| formula | space group | case | observed | method | remark | volume [A^3/atom] |
|---|---|---|---|---|---|---|
| Pt2SeS | Fmmm | - | - | OFR2 | - | 19.9 |
| AuGa5 | P-62m | - | - | HSE06 | doubtful: it relaxed to a cell whose proportions differ from the given one's by over 8% | 18.2 |
| Ti | P6/mmm | -1.5% uniaxial strain along [0001] | unstrained Ti (P63/mmc): volume = 17.66 Å³/atom (diffraction) | PBEsol | - | 16.3 |
| rock-salt CdS | Fm-3m | - | CdS (F-43m): volume = 24.81 Å³/atom (diffraction) | PBEsol | - | 19.8 |
| monoclinic C₂Si₃ | Cm | biaxial ε∥ = -0.8%, (001) plane | - | PBEsol | - | 11.6 |
| TaN | P-62m | - | volume = 11.34 Å³/atom (diffraction) | TM | - | 11.4 |
| hexagonal In₂O₃ | P6₃/mmc | under an applied pressure of 2 GPa | In2O3 (R-3c) at ambient pressure: volume = 12.61 Å³/atom (diffraction) | r2SCAN | - | 13.3 |
| hexagonal AgSiZr | P-6m2 | - | - | PET-OMAD-S (machine-learned potential) | - | 17.2 |
| tetragonal InMoZn₂ | P4/mmm | - | - | r2SCAN | - | 17.2 |
| trigonal Ta₂TiW₃ | P-3m1 | - | - | PBEsol | - | 16.2 |
| rhombohedral AlAsSeZn | R3m | - | - | PBEsol+D3 | - | 22.1 |
| Y3Ir2Au | P4/mmm | - | - | BLYP | - | 22.0 |
| tetragonal In₂TaTi₃ | P4/mmm | - | - | PBEsol | - | 18.0 |
| Be4CdTe5 | I-4m2 | +1.6% uniaxial strain along [001] | - | HISS | - | 24.6 |
| hexagonal At₃CaNa | P6₃/mmc | under an applied pressure of 1 GPa | - | PET-MAD-S 1.6 (machine-learned potential) | - | 44.3 |
| tetragonal NbTa₅Ti₂ | I4/mmm | - | - | optB88-vdW | - | 17.8 |
| tetragonal BaNi₂P₂ | I4/mmm | biaxial ε∥ = +3.6%, (001) plane | - | CHGNet 0.3.0 (machine-learned potential) | - | 18.9 |
| cubic GeMg₄O₈Sn | F-43m | - | - | PBEsol | - | 10.7 |
| chalcopyrite CuGaTe₂ | I-42d | - | - | MACE-MPA-0 (machine-learned potential) | - | 28.3 |
| orthorhombic MoPt₂ | Immm | uniaxially strained by -1.5% along [100] | unstrained MoPt2 (Immm): volume = 15.06 Å³/atom (diffraction) | PET-OMat-S (machine-learned potential) | - | 15.3 |
| tetragonal Ba₄C₂CuLiO₁₀ | I-42m | uniaxially strained by +0.75% along [100] | - | PET-OMAD-S+D3(BJ) (machine-learned potential) | - | 13.5 |
| InGa3AsSb3 | P3m1 | - | - | HISS | - | 28.3 |
| In6Te3SeS2 | P1 | - | - | SevenNet-l3i5+D3(BJ) (machine-learned potential) | - | 29.3 |
| tetragonal As₂BaCu₂ | P4/nmm | - | - | HSE03 | - | 20.1 |
| trigonal Al₅As₅GaSb | P3m1 | - | - | GFN1-xTB (tight binding) | - | 22.6 |
| orthorhombic In₂Ru | Fddd | - | - | LDA | - | 17.4 |
| cubic GeN₄Si₂ | Fd-3m | under an applied pressure of 7.5 GPa | - | PBEsol+D3(BJ) | - | 8.5 |
| hexagonal PSr | P-6m2 | - | PSr (P-62m): volume = 28.14 Å³/atom (diffraction) | r2SCAN | - | 28.8 |
| monoclinic Ag₂BaF₈Ti | P2/m | - | - | PBEsol | - | 15.7 |
| rhombohedral F₂HNa | R-3m | - | volume = 11.98 Å³/atom (diffraction) | PBEsol | - | 12.0 |
| rhombohedral CaCl₂Sr | R-3m | - | - | r2SCAN | - | 37.0 |
| monoclinic As₂In₅PSb₂ | C2/m | - | - | HISS | - | 24.3 |